DFT-PBE predicts that a (0001)-oriented surface of hexagonal SnMn3 [P6_3/mmc] (6.5 Å thick film) has a magnetic moment of 2.49 μ_B/atom. SevenNet-0 (machine-learned potential) predicts that a (010)-oriented surface of orthorhombic NiFe5 [Cmmm] (3.9 Å thick film) has an E_surf of 1.47 J/m^2. DFT-PBEsol predicts that rhombohedral GaSbP6 [R3m] has a ΔH_f of -0.02 eV per atom. DFT-r2SCAN gives Fe2CoNiB2 [Fmm2] a magnetic moment of 1.02 μ_B/atom. DFT-PBEsol gives LaCuGe [P63/mmc] a lattice constant a of 4.280 Å, a unit-cell parameter c of 8.026 Å, a calculated density of 7.174 g/cm^3, an average nearest-neighbor distance of 2.708 Å and a shortest nearest-neighbor distance of 2.471 Å. DFT-PBEsol gives orthorhombic Sn2CdPb3TeSe5 [Cmmm] a calculated E_gap of 0.00 eV. DFT-PBEsol gives a neutral cadmium interstitial (Cd_i) in rhombohedral ordered Cd0.5Zn0.5GeO3 [R3] (supercell of 40 atoms) a maximum host-atom displacement of 0.430 Å. DFT (LDA) predicts that NiAs-type NiSb has a ΔH_f of -0.19 eV per atom. In experiments on it, the formation enthalpy is -66 kJ/mol (298 K, thermochemical tables). DFT-PBEsol predicts that a neutral vacant gold site (Vac_Au) in Au2O in the cuprite structure (supercell of 24 atoms) has a calculated energy separation between the highest filled and lowest empty states of 0.000 eV. vdW-DF-cx predicts that a (010)-oriented surface of monoclinic ordered CsK0.5Rb0.5S3 [Cm] (7.6 Å thick film) has an ionisation energy of 4.04 eV. DFT-PBE gives monoclinic Ga2BaAs2 [P2_1/c] a ΔH_f of -0.66 eV per atom. DFT-PBEsol predicts that a (100) film of BaZn2Sn2 (about 7 Å thick, with Rb for the outermost Ba) has a density of electronic states g(E) within roughly 0.2 eV on either side of the Fermi level of 0.459 states/eV per atom. DFT-HSE06 gives AlGaSbBi [I212121] (remark: doubtful: it includes the strain energy of another functional's geometry) a formation energy referenced to the I-42d phases of Ga2SbBi and Al2SbBi of 5.926 meV per atom. DFT (LDA) gives a (110)-oriented surface of tetragonal TaTiC2 [P4/mmm] (13.3 Å thick film) an electron work function of 4.17 eV. rev-vdW-DF2 gives a two-dimensional structure of rhombohedral GeBi2SeTe3 [R3m] (1 monolayer) (remark: doubtful) an ionisation energy of 4.75 eV. DFT-PBE gives a (11-20)-oriented surface of rhombohedral Ge5Si2C3 [R3m] (3.5 Å thick film) an E_surf of 0.46 J/m^2. PBE+D3 predicts that a (110)-oriented surface of stishovite (SiO2) [P4_2/mnm] (9.0 Å thick film) has an ionisation energy of 7.76 eV. Experimentally, SiO2 (amorphous) has an ionisation energy of 9.4 eV. MACE-MPA-0 (machine-learned potential) gives the (11-20) surface of SnGeSeTe [R3m] (19.1 Å film) an E_surf of 0.27 J/m^2. DFT-HSE06 predicts that a neutral rubidium antisite on the cesium site (Rb_Cs) in rhombohedral ordered Cs0.5Rb0.5H [R-3m] (supercell of 28 atoms) has a calculated widest band gap in the vicinity of the Fermi level of 3.542 eV and a calculated energy separation between the highest filled and lowest empty states of 3.542 eV. revTPSS gives a two-dimensional structure of Sc3BiSe2S4 (remark: doubtful) an ionisation energy of 6.74 eV. DFT-PBEsol predicts that Al has a density of electronic states g(E) within roughly 0.4 eV on either side of the Fermi level of 0.407 states/eV per atom, a Drude plasma energy ħω_p averaged over directions of 12.48 eV and a bulk resistivity × MFP, directional mean of 5.007 10⁻¹⁶ Ω m². Measurements on it find a plasma energy of 14.9 eV and a product of resistivity and mean free path of 7.6 10⁻¹⁶ Ω m² (single crystal, by Fuchs' model, residual resistivity against thickness). DFT-PBEsol gives the (100) surface of Ni3Sn [Pmmn] (8.4 Å film) (remark: doubtful) a density of electronic states g(E) within roughly 0.2 eV on either side of the Fermi level of 0.948 states/eV per atom. PET-OMAD-S (machine-learned potential) predicts that a (111)-oriented surface of cubic AgAl3 [Pm-3m] (11.6 Å thick film) has an E_surf of 0.76 J/m^2. DFT-PBE predicts that the (010) surface of ZrHfO4 [Pmmn] (7.1 Å film) has an ionisation energy of 5.84 eV.